formula, symmetry, system, method, remark, result, experiment
BN, No. 194, -, GW (G0W0@PBE), -, calculated band gap 5.26 eV, "band gap 6.4 eV (hexagonal, approximate)"
Cs2Te, Fdd2, -, PBEsol, -, formation energy -0.97 eV per atom, "Cs2Te (Pnma): formation enthalpy -1.254 eV per atom (at 298.15 K, by solution calorimetry)"
SnPbF2Br2, No. 99, on the lattice of PbSnF2Cl2, GLLB-SC, -, hole mass (harmonic mean over directions) 1.274 m_e, -
BiSb, No. 216, -, RPBE, doubtful: it includes the strain energy of another functional's geometry, energy relative to the P2/m structure 188.8 meV/atom, -
Bi2PbPt4Sb, No. 25, -1.5% biaxial strain in the (001) plane, PBE, -, "density of states within about 0.2 eV of the Fermi level 0.432 states/eV per atom; mean in-plane stress, positive in tension -2.259 GPa", -
CuS, No. 131, +1% uniaxial strain along [110], r2SCAN, -, calculated band gap 0.00 eV, -
B19 PtTi, No. 51, -, rSCAN, -, density of states within about 0.2 eV of the Fermi level 0.853 states/eV per atom; mean Fermi velocity 3.740 10⁵ m/s, -
Sn2PbBaO6, No. 44, -, PBE, -, calculated smallest direct gap 1.682 eV, -
MgSiAs2, No. 156, -, r2SCAN, without LO-TO splitting, highest zone-center phonon frequency 455 cm⁻¹, -
CrNiCl6, R3, -, rev-vdW-DF2, not the ground state, density of states within about 0.2 eV of the Fermi level 0.857 states/eV per atom; spin polarisation near the Fermi level -53.73 %; largest spin moment on one atom 2.698 μB, -
α-Co, -, -, PBE, -, density of states within about 0.2 eV of the Fermi level 0.898 states/eV per atom; mean Fermi velocity 3.565 10⁵ m/s; spin polarisation near the Fermi level -65.92 %; largest spin moment on one atom 1.642 μB, "ordered moment 1.71 μB (powder, for Co)"
Nb2W2Mo, C2/m, -1% biaxial strain in the (001) plane, LDA, -, longest distance from Mo to its first shell of neighbours 2.785 Å; strain normal to the (001) plane 1.212 %, -